{"formula": "rhombohedral PtNi₂Cu₄", "sg": "R3m", "case": "under uniaxial strain of +2% in the [0001] direction", "xc": "EAM (force field)", "energy difference ΔE with respect to the unstrained lattice [meV atom⁻¹]": 3.077, "σ_uniaxial (tensile > 0) [GPa]": 4.090}
{"formula": "beta-TiPt", "case": "at a pressure of 3 GPa", "xc": "MEAM (force field)", "remark": "without LO-TO splitting", "ω_max(Γ) [cm⁻¹]": 269}
{"formula": "hexagonal copper monoxide", "sg": "P6₃/mmc", "case": "+1% (0001) biaxial strain", "xc": "DFT (LDA)", "remark": "doubtful: it relaxed to a cell whose proportions differ from the given one's by over 8%", "average DOS within approximately ±0.4 eV of the Fermi level [states/eV per atom]": 0.980, "energy difference ΔE with respect to the unstrained lattice [meV atom⁻¹]": 3.474, "mean biaxial stress (tension positive) [GPa]": 4.457}
{"formula": "monoclinic Au₂Ni₃Sn₂", "sg": "C2/m", "case": "under uniaxial strain of -1.5% in the [001] direction", "xc": "DFT-PBE", "distance from Ni to its farthest first-shell neighbor [Å]": 2.683, "mean lateral strain ε_lat [%]": 0.678}
{"formula": "tetragonal Cu₆MnO₄", "sg": "P4₂/nmc", "xc": "DFT-r2SCAN", "largest local spin magnetic moment μ_spin [Bohr magnetons]": 4.450}
{"formula": "hexagonal SbB₅N₆", "sg": "P-6m2", "xc": "PBE+D3(BJ)", "average DOS within approximately ±0.4 eV of the Fermi level [states/eV per atom]": 0.156}
{"formula": "trigonal PbGe₇", "sg": "P3m1", "case": "under uniaxial strain of +2% in the [0001] direction", "xc": "SevenNet-0 (machine-learned potential)", "V/N [Å³/atom]": 26.4}
{"formula": "rhombohedral NiMn", "sg": "R-3m", "xc": "PET-OMat-S (machine-learned potential)", "V/N [Å³/atom]": 10.7, "measured": "NiMn (P4/mmm): volume = 11.89 Å³/atom (diffraction)"}
{"formula": "monoclinic In₂Ga₃AlP₆", "sg": "Cm", "case": "at a pressure of 9 GPa", "xc": "r2SCAN+D3(BJ)", "remark": "doubtful: the average over energy may be far from the value at the Fermi level itself, and can even change the other way", "average DOS within approximately ±0.4 eV of the Fermi level [states/eV per atom]": 0.238}
{"formula": "LaMnGa2", "sg": "P4/mmm", "case": "-1.2% biaxial strain in the (001) plane", "xc": "DFT-r2SCAN", "magnetization M [μB/atom]": 0.88}
{"formula": "W₃S₄Se₂", "case": "freestanding sheet, biaxial in-plane strain ε = +1.5%", "xc": "DFT-HSE06", "calculated band gap [eV]": 2.18}
{"formula": "Ga₂SeS", "case": "freestanding sheet", "xc": "rSCAN", "remark": "doubtful", "ionization potential [eV]": 6.44}
{"formula": "orthorhombic hafnium zirconate", "sg": "Pmmn", "case": "at a pressure of 8 GPa", "xc": "DFT-PBEsol", "a [Å]": 3.534, "b-axis length [Å]": 3.534, "lattice parameter c [Å]": 10.13, "ρ_calc [g cm⁻³]": 8.761, "mean nearest-neighbour distance [Å]": 2.065}
{"formula": "rhombohedral Cd₃Zn₂Se₅", "sg": "R3m", "xc": "DFT-PBEsol", "calculated minimum direct band gap [eV]": 0.550, "measured": "Cd0.6Zn0.4Se (alloy, hexagonal wurtzite, P63mc): band gap = 2.2 eV (film, 300 K, optical transmission)"}
{"formula": "alpha-dilithium oxide", "case": "at a pressure of 8 GPa", "xc": "DFT-PBEsol", "V/N [Å³/atom]": 7.7, "measured": "Li2O (Fm-3m) at ambient pressure: volume = 8.26 Å³/atom (diffraction)"}
{"formula": "rhombohedral Ga₄C₃", "sg": "R-3m", "xc": "PET-OMAD-S (machine-learned potential)", "isotropic shear modulus μ (Hill approximation) [GPa]": 89.48, "modulus of elasticity (Hill average) [GPa]": 221.2, "stiffness matrix element C11 [GPa]": 292.5, "stiffness matrix element C12 [GPa]": 109.6, "stiffness matrix element C13 [GPa]": 59.92, "stiffness matrix element C33 [GPa]": 231.7}
{"formula": "rhombohedral CrNi₃", "sg": "R-3m", "xc": "DFT-PBE", "remark": "doubtful", "magnetization M [μB/atom]": 0.26}
{"formula": "orthorhombic Ni₂InSb", "sg": "Pmn2₁", "xc": "DFT-PBEsol", "a [Å]": 3.832, "b-axis length [Å]": 6.115, "lattice parameter c [Å]": 5.474, "ρ_calc [g cm⁻³]": 9.164, "mean nearest-neighbour distance [Å]": 2.561, "shortest Sb–neighbor distance in the first coordination shell [Å]": 2.517}
{"formula": "cubic monocalcium silicate perovskite", "sg": "Pm-3m", "xc": "DFT-r2SCAN", "V/N [Å³/atom]": 9.1, "measured": "CaSiO3 (P-1): volume = 13.36 Å³/atom (diffraction)"}
{"formula": "cubic In₂PAs", "sg": "F-43m", "case": "-2.4% (001) biaxial strain", "xc": "AM05", "calculated minimum direct band gap [eV]": 0.153}
{"formula": "cubic Hf₄CN₃", "sg": "Pm-3m", "xc": "SevenNet-l3i5 (machine-learned potential)", "formation energy per atom [eV/atom]": -1.64}
{"formula": "monoclinic Pb₂ZrGeN₄", "sg": "Cm", "case": "-2% (100) biaxial strain", "xc": "DFT-PBEsol", "V/N [Å³/atom]": 15.9}
{"formula": "Mn6AuGaC2", "sg": "P4/mmm", "xc": "AM05", "magnetization M [μB/atom]": 1.44}
{"formula": "orthorhombic lead zirconate titanate 50/50", "sg": "Pmm2", "xc": "DFT-r2SCAN", "remark": "doubtful", "electron effective mass [m0]": 1.21}